{"formula": "BiSb", "sg": "F-43m", "xc": "PET-OMat-S (machine-learned potential)", "atomic volume [Å^3/atom]": 45.6}
{"formula": "monoclinic Sn2CdMgO4", "sg": "Pm, monoclinic", "case": "under 4 GPa", "xc": "MACE-MPA-0+D3(BJ) (machine-learned potential)", "atomic volume [Å^3/atom]": 15.3}
{"formula": "Cd2SSe", "sg": "P4/mmm", "xc": "PBEsol", "isotropic shear modulus μ (Hill approximation) [GPa]": 36.07, "Hill-averaged Young's modulus [GPa]": 93.89, "elastic stiffness constant C11 [GPa]": 123.5, "elastic stiffness constant C12 [GPa]": 68.22, "elastic stiffness constant C13 [GPa]": 44.45, "elastic stiffness constant C33 [GPa]": 147.9}
{"formula": "vacancy-ordered double perovskite Rb2SeBr6", "sg": "Fm-3m", "xc": "SevenNet-0 (machine-learned potential)", "formation enthalpy [eV atom⁻¹]": -1.06}
{"formula": "rhombohedral GeSi13", "sg": "R3m, rhombohedral", "case": "+2% (0001) biaxial strain", "xc": "Tersoff (force field)", "strain energy E_s [meV atom⁻¹]": 10.38, "mean biaxial stress (tension positive) [GPa]": 4.012}
{"formula": "trigonal Al2Ga3In3As8", "sg": "P3m1, trigonal", "case": "-2.4% (0001) biaxial strain", "xc": "PET-OMat-S (machine-learned potential)", "atomic volume [Å^3/atom]": 25.0}
{"formula": "NbTiS4", "sg": "Pmn21", "xc": "r2SCAN", "average DOS within approximately ±0.4 eV of the Fermi level [states/eV per atom]": 0.433}
{"formula": "monoclinic InSc5N6", "sg": "P2/m, monoclinic", "xc": "PET-MAD-S 1.6 (machine-learned potential)", "isotropic shear modulus μ (Hill approximation) [GPa]": 145.4, "Hill-averaged Young's modulus [GPa]": 348.3}
{"formula": "monoclinic Si7C", "sg": "Cm, monoclinic", "xc": "r2SCAN", "mass per unit volume [g/cm³]": 2.495, "mean nearest-neighbour (NN) spacing [Å]": 2.141, "lattice parameter along the a axis [Å]": 13.62, "unit-cell edge length b [Å]": 3.632, "lattice parameter c [Å]": 6.325, "β angle of the conventional unit cell [deg]": 117.4}
{"formula": "PtSi2C2Sn", "sg": "P3m1", "xc": "PBE", "remark": "doubtful: it includes the strain energy of another functional's geometry", "formation enthalpy [eV atom⁻¹]": 0.00}
{"formula": "hexagonal ReWTe4", "sg": "P-6m2, hexagonal", "case": "under 6 GPa", "xc": "LDA", "calculated bandgap [eV]": 0.00}
{"formula": "trigonal BiCs4SbCl12", "sg": "P-3m1, trigonal", "xc": "LDA", "remark": "doubtful: it includes the strain energy of another functional's geometry", "formation enthalpy [eV atom⁻¹]": -1.54}
{"formula": "monoclinic ZnLi4GeO4", "sg": "C2/m, monoclinic", "xc": "PBEsol", "atomic volume [Å^3/atom]": 10.1}
{"formula": "SnO", "sg": "Pmn21", "case": "+2.4% biaxial strain in the (010) plane, other dimensions held", "xc": "rVV10", "mean nearest-neighbour (NN) spacing [Å]": 2.158, "smallest first-neighbour distance of oxygen [Å]": 2.158, "maximum first-shell bond length around oxygen [Å]": 2.197}
{"formula": "monoclinic MgGeO3", "sg": "Cm, monoclinic", "case": "+0.5% [100] uniaxial strain", "measured": "unstrained MgGeO3 (Pbca): optical gap = 5.68 eV (polycrystal, 295 K, diffuse reflectance)", "xc": "PBEsol", "calculated bandgap [eV]": 0.29}
{"formula": "Pb2TiRuO6", "sg": "Pmm2", "case": "+1.6% biaxial strain in the (001) plane", "xc": "vdW-DF-cx", "maximum local spin moment [μB]": 0.246}
{"formula": "tetragonal Zr2HfBa3O9", "sg": "P4/mmm, tetragonal", "case": "under 3 GPa", "xc": "PBEsol", "electron effective mass [m0]": 0.47}
{"formula": "KZn4PO3", "sg": "P-6m2", "xc": "PBE", "formation enthalpy [eV atom⁻¹]": -0.93}
{"formula": "tetragonal ZrPbO3", "sg": "P4mm, tetragonal", "xc": "r2SCANh", "calculated bandgap [eV]": 3.21}
{"formula": "AlN", "case": "-3% [11-20] uniaxial strain", "measured": "unstrained AlN (P63mc): electronic permittivity = 4.6", "xc": "PBE", "lowest zone-center optical phonon frequency (negative if imaginary) [cm⁻¹]": 227.7, "mean high-frequency relative permittivity": 4.526}
{"formula": "rhombohedral FeBi2ScO6", "sg": "R3, rhombohedral", "case": "-0.75% [0001] uniaxial strain", "xc": "PBEsol", "remark": "not the ground state; without LO-TO splitting", "top zone-centre optical mode [cm⁻¹]": 635}
{"formula": "SnSiO4", "sg": "Pmn21", "case": "-2.4% biaxial strain in the (001) plane", "xc": "PBE+D3", "calculated minimum direct energy gap [eV]": 1.842}
{"formula": "monoclinic Nb2TaK3O9", "sg": "Cm, monoclinic", "xc": "PBEsol", "lattice parameter along the a axis [Å]": 5.664, "unit-cell edge length b [Å]": 5.656, "lattice parameter c [Å]": 11.96, "mass per unit volume [g/cm³]": 5.442, "mean nearest-neighbour (NN) spacing [Å]": 2.091, "β angle of the conventional unit cell [deg]": 90.06}
{"formula": "monoclinic Pt4B3", "sg": "C2/c, monoclinic", "xc": "PET-OMat-S (machine-learned potential)", "isotropic shear modulus μ (Hill approximation) [GPa]": 59.19, "Hill-averaged Young's modulus [GPa]": 161.8, "Poisson's ratio (Voigt–Reuss–Hill average)": 0.367, "longitudinal acoustic velocity (polycrystalline average) [km s⁻¹]": 4.234, "transverse sound velocity v_t of the polycrystalline aggregate [km s⁻¹]": 1.941, "elastic-constant Debye temperature T_D [K]": 282.3}